ZnIn2S4 [I-42m] by r2SCAN+rVV10 => average volume per atom 23.2 Å^3/atom [measured: ZnIn2S4 (R3m): volume = 22.90 Å³/atom (diffraction)]
Gd3CuSi3 [Imm2] by DFT-r2SCAN => average volume per atom 21.0 Å^3/atom
MgGa2Se4 [I-4] by DFT-HSE06 => computed E_gap 2.88 eV [measured: band gap = 2.96 eV (defect chalcopyrite-like, tetragonal, powder, 300 K, UV-Vis-NIR diffuse reflectance)]
La(CO3)F [P-62m] by PBE0 => formation energy -2.86 eV atom⁻¹
Th2NiC2 [I4/mmm] by r2SCAN+rVV10 => formation energy -0.47 eV atom⁻¹
MnVO4 [P2_1/m] by DFT-PBE => highest magnetic moment on any atom 3.05 μB, μ0M 0.00 T, E(lowest non-FM order) − E(FM) -30 meV per magnetic atom
Na4FeO5 [P-1] by r2SCAN+U => formation energy -1.43 eV atom⁻¹
GeH4 [I4_1] by r2SCAN+rVV10 => average volume per atom 9.6 Å^3/atom
KRhSe2 [R-3m] by DFT-PBE => formation energy -0.72 eV atom⁻¹
ZnNi3Mn5F18 [P321] by r2SCAN+U => volumetric mass density 4.38 g cm⁻³, energy relative to the most stable decomposition products 25 meV per atom
LiCu3ZrSe4 [P-43m] by DFT-r2SCAN => volumetric mass density 5.11 g cm⁻³, energy relative to the most stable decomposition products 29 meV per atom, E_coh 4.06 eV atom⁻¹
Cs2PdBr4 [I4/mmm] by r2SCAN+rVV10 => formation energy -1.36 eV atom⁻¹